Calculated properties

## GdCu4In [F-43m, no. 216]
PBEsol results
lattice parameter a: 7.158 angstrom
experiment: a = 7.233 Å (295 K, powder X-ray diffraction)

## Y2FeC4 [Ibam, no. 72]
PBEsol results
lattice parameter a: 7.407 angstrom
b lattice parameter: 9.538 angstrom
c-axis length: 4.975 angstrom

## ordered PbS0.125Te0.875 [P-1, no. 2]
HSE06 results
lattice parameter a: 4.561 angstrom
b lattice parameter: 7.899 angstrom
c-axis length: 15.78 angstrom

## Li2TiF6 [P-31m, no. 162], O on the F site (O_F), with 5.56% oxygen
PBEsol results
lattice parameter a: 4.900 angstrom
c-axis length: 4.432 angstrom
average distance from the impurity site to the 3 nearest atoms: 2.001 angstrom
relative change in mean atomic volume: 0.608 %

## Pt11Al5 [P2/m, no. 10]
r2SCAN results
lattice parameter a: 5.471 angstrom
b lattice parameter: 3.912 angstrom
c-axis length: 10.95 angstrom

## NiPtBi2O8 [P2/m, no. 10]
r2SCAN results
lattice parameter a: 4.669 angstrom
b lattice parameter: 6.615 angstrom
c-axis length: 4.693 angstrom

## HfPt3S8 [C2/m, no. 12], Bi on the Pt site (Bi_Pt) (site 2 of 2), 1 out of 9
r²SCAN+D3(BJ) results
lattice parameter a: 11.47 angstrom
b lattice parameter: 7.086 angstrom
c-axis length: 8.404 angstrom
average distance from the impurity site to the 6 nearest atoms: 2.672 angstrom
relative change in mean atomic volume: 3.173 %

## La2CSe [R-3m]
r2SCAN results
lattice parameter a: 4.043 angstrom
c-axis length: 21.09 angstrom
calculated density: 6.153 g cm⁻³
mean NN distance: 2.842 angstrom
average distance d_avg from La to the 3 nearest atoms: 2.753 angstrom